Computed values

DFT-PBEsol predicts that ZrY<sub>2</sub>PbO<sub>6</sub> [I-42m, #121] has a volumetric mass density of 6.671 g cm⁻³, a mean nearest-neighbour (NN) spacing of 2.200 Å, an a of 5.691 Å, a c lattice constant of 8.797 Å and a ⟨d<sub>NN</sub>⟩ (Y site, 6-fold coordination) of 2.210 Å. PET-OMAD-S (machine-learned potential) predicts that ordered Zr<sub>0.5</sub>Ti<sub>0.5</sub>N [P4/mmm, #123] has a volume of 10.7 Å³ per atom. DFT-PBEsol gives Ga3AlAs4 [P3m1] (+2.4% uniaxial strain along [0001]) (remark: without LO-TO splitting) a maximum zone-center phonon frequency (no LO-TO splitting) of 352 cm⁻¹. DFT-PBE gives elemental bismuth (Bi) [C2/m, #12] a shortest Bi–X distance (X any atom) of 3.203 Å. PBE0@PBE gives AlGa<sub>2</sub>PAs<sub>2</sub> [P3m1, #156] (ε_[0001] = -2.4%, uniaxial) a calculated band gap of 2.11 eV. HSE06@PBE predicts that PbCa<sub>3</sub>F<sub>8</sub> [Cmmm, #65] has a calculated band gap of 6.45 eV. DFT-PBE predicts that B3 aluminium phosphide has a calculated smallest direct gap of 3.070 eV. Experimentally, it has a smallest direct gap of 3.62 eV (experimental value from Madelung's handbook). revTPSS predicts that Ta2Nb2CN3 [P4/mmm] has a density of states within about 0.2 eV of the Fermi energy of 0.466 states/eV per atom. SevenNet-l3i5 (machine-learned potential) gives IrCoTa [Imma, #74] a formation enthalpy of -0.39 eV per atom. DFT-PBEsol gives HfZrS4 [I-4m2] a bulk modulus K of 58 GPa. DFT-PBEsol gives ordered Mg<sub>0.2</sub>Cd<sub>0.8</sub>O [P6<sub>3</sub>mc, #186] (under +3.6% shear between [11-20] and [0001]) a strain-induced change in total energy of 1.101 meV per atom and a shear stress τ of 0.641 GPa. DFT (LDA) gives Co<sub>3</sub>Ru<sub>3</sub>WTa [P4mm, #99] a density of states within about 0.2 eV of the Fermi energy of 0.912 states/eV per atom.